SevenNet-l3i5 (machine-learned potential) gives SbFeO3 (R3m) (under uniaxial strain of +1.5% in the [0001] direction) an energy relative to the unstrained cell of 0.943 meV/atom and a uniaxial stress, positive in tension of 1.466 GPa.

PBEsol gives PbIrTi (P-62m) (pressurized to 2 GPa) a lattice constant a of 6.760 Å, a lattice constant c of 4.158 Å, a density of 13.54 g/cm³, a mean distance to the nearest neighbour of 2.704 Å and a mean distance from the Ir site to its 12 nearest neighbours of 2.956 Å.

PET-MAD-S 1.6+D3(BJ) (machine-learned potential) predicts that α-Si3N4 (P31c) (+2.4% biaxial strain in the (0001) plane, other dimensions held) has an energy relative to the unstrained cell of 19.61 meV/atom and a mean in-plane stress, positive in tension of 12.08 GPa.

LDA predicts that a sheet of GeBiSbTe4 (uniaxial strain of +1.5% parallel to the shortest primitive vector) (remark: doubtful: the gap is so narrow that the bands may be inverted) has a hole mass (harmonic mean over directions) of 0.462 m_e.

PBE gives Al an elastic constant C44 of 35.16 GPa, a Poisson's ratio (Hill average) of 0.321, a longitudinal speed of sound in a polycrystal of 6.646 km/s, a transverse speed of sound in a polycrystal of 3.410 km/s and an elastic Debye temperature of 446.7 K. In the lab, it shows a C44 of 28.5 GPa (cubic, single crystal, 298 K), a Poisson's ratio of 0.34, a longitudinal speed of sound of 6.38 km/s, a transverse speed of sound of 3.04 km/s (approximate) and a Debye temperature of 394 K (moderate-temperature value).

PBE+U predicts that ZnNiSiO4 (Pnma) has a largest spin moment on one atom of 1.810 μB.

MACE-MPA-0 (machine-learned potential) gives tetragonal RuSrO3 (I4/mcm) (under biaxial strain of -2% in the (001) plane) a volume of 12.4 Å³ per atom. Experiment gives unstrained RuSrO3 (Pnma) a volume of 12.08 Å³/atom (diffraction).

PBE gives Ni2PdCo3 (P3m1) a volume of 11.8 Å³ per atom.

PBEsol gives LiLa (Pm-3m) a density of states within about 0.2 eV of the Fermi level of 1.568 states/eV per atom, a mean Fermi velocity of 3.624 10⁵ m/s, a shear modulus (Hill average) of 10.51 GPa, a Young's modulus (Hill average) of 27.24 GPa, an elastic constant C11 of 25.18 GPa and an elastic constant C12 of 20.81 GPa.

PBEsol predicts that ZrCo2Si6 (P-3m1) (under biaxial strain of +1% in the (11-20) plane) has a density of states within about 0.2 eV of the Fermi level of 0.303 states/eV per atom, an energy relative to the unstrained cell of 2.382 meV/atom and a mean in-plane stress, positive in tension of 2.620 GPa.

r2SCAN gives AuTe2I (Pmma) (under biaxial strain of -1.2% in the (001) plane) a volume of 31.6 Å³ per atom. Experiment gives unstrained AuTe2I (Pmma) a volume of 30.24 Å³/atom (diffraction).

PBE gives Al7Cu3Co2Ru2 (P4mm) (pressurized to 12 GPa) a lattice constant a of 2.904 Å, a lattice constant c of 20.10 Å, a density of 6.853 g/cm³, a mean distance to the nearest neighbour of 2.485 Å, a shortest distance from Al to its first shell of neighbours of 2.419 Å and a longest distance from Al to its first shell of neighbours of 2.948 Å.

mBJ predicts that rutile NiF2 has a magnetic moment of 0.00 μB per atom.

HSEsol predicts that h-BN (under uniaxial strain of -1.6% in the [1-100] direction) (remark: doubtful: the cell may not be fully relaxed) has a theoretical smallest direct gap of 4.853 eV. Experimentally, BN (hexagonal (layered), P63/mmc) has a smallest direct gap of 6.42 eV (film, 300 K, photocurrent excitation spectroscopy).

PBE predicts that In3Al2P2Sb3 (Imm2) has a density of 4.655 g/cm³, a mean distance to the nearest neighbour of 2.632 Å, a lattice constant a of 4.371 Å, a lattice constant b of 4.371 Å, a lattice constant c of 30.83 Å and a mean distance from the P site to its 4 nearest neighbours of 2.549 Å.

PBE gives B2NP (R3m) (+0.8% biaxial strain in the (11-20) plane) (remark: doubtful: the gap is so narrow that the bands may be crossed or inverted) a theoretical band gap of 0.11 eV.

PET-OMAD-S (machine-learned potential) predicts that AlGa3O6 (Cm) (under uniaxial strain of -2.4% in the [010] direction) has a volume of 10.2 Å³ per atom.

HSE06@PBE gives Pb2HfZrO6 (P4/mmm) a theoretical band gap of 3.51 eV.

PET-OMat-S (machine-learned potential) predicts that MgGeN2 (P3m1) (pressurized to 2 GPa) has a volume of 12.1 Å³ per atom.

WC predicts that RuIr (P-6m2) (+0.5% biaxial strain in the (10-10) plane) has a density of states within about 0.2 eV of the Fermi level of 0.878 states/eV per atom and a mean Fermi velocity of 5.564 10⁵ m/s.

r2SCAN predicts that Sn3La5 (P63/mcm) has a volume of 34.7 Å³ per atom.

PBE gives anatase TiO2 (I41/amd) a theoretical smallest direct gap of 2.483 eV. As measured, TiO2 (I41/amd) has a smallest direct gap of 3.5 eV (anatase).

LDA gives HfSSe (P3m1) a volume of 22.0 Å³ per atom.

PBE+D3(BJ) gives Mo2WTaSe8 (Pmm2) (+3.38% shear deformation between [100] and [001]) (remark: doubtful) a density of states within about 0.4 eV of the Fermi level of 0.275 states/eV per atom.